1. Ca2CdAs2 (space group Cmc21): r2SCAN volume 25.5 Å³/atom; vs expt.: volume = 25.44 Å³/atom (296 K, diffraction)
2. AuTl2Sn3 (space group P-3m1): r2SCAN volume 28.2 Å³/atom
3. Ca11Pt4In9 (space group Cmmm): r2SCAN volume 25.7 Å³/atom
4. VSi15(CN2)8N16 (space group P1): r2SCAN volume 13.1 Å³/atom
5. Bi5Ti2O12 (space group C2/m): r2SCAN volume 14.1 Å³/atom
6. Bi3Te4 (space group P-3m1): rev-vdW-DF2 volume 34.9 Å³/atom
7. cubic SrWO3: r2SCAN volume 12.7 Å³/atom
8. rhombohedral LaFeO3 (space group R-3c): r2SCAN+U volume 12.2 Å³/atom; vs expt.: LaFeO3 (Pnma): volume = 12.10 Å³/atom (50 K, diffraction)
9. Fe4GaAl3 (space group Pmmm): r2SCAN volume 12.7 Å³/atom
10. trirutile V2WO6: r2SCAN+U volume 10.7 Å³/atom; vs expt.: volume = 10.54 Å³/atom (diffraction)
11. SrCo2Ga3 (space group Cmcm): r2SCAN volume 17.2 Å³/atom
12. Bi4Te3S3 (space group R3m): HSE06+D3 volume 28.3 Å³/atom
13. ZrCuSiAs (space group P4/nmm): revTPSS volume 15.8 Å³/atom
14. La2ZnIrO6 (space group P21/c): r2SCAN volume 12.6 Å³/atom
15. Ba3Sc2O6 (space group I4/mmm): optB86b-vdW volume 16.6 Å³/atom
16. TlYTe4 (space group P4/nbm): r2SCAN+rVV10 volume 32.9 Å³/atom
17. O3-type sodium ferrite: r2SCAN+U volume 10.6 Å³/atom; vs expt.: NaFeO2 (Pna21): volume = 13.60 Å³/atom (diffraction)
18. ScPtCu2 (space group P4/mmm): r2SCAN volume 14.6 Å³/atom
19. AgZnInTe3 (space group Cm): HSE06 volume 32.4 Å³/atom
20. MgHf2Ni9 (space group R-3m): r2SCAN volume 12.4 Å³/atom
21. CaSc2Te4 (space group R-3m): r2SCAN volume 31.5 Å³/atom
22. NaGdO2 (space group I41/amd): r2SCAN volume 14.2 Å³/atom; vs expt.: volume = 14.28 Å³/atom (diffraction)
23. NiAu(CN)4 (space group Cmcm): r2SCAN+rVV10 volume 16.3 Å³/atom
24. CuAl3As2Se2 (space group P-4m2): r2SCAN+rVV10 volume 22.0 Å³/atom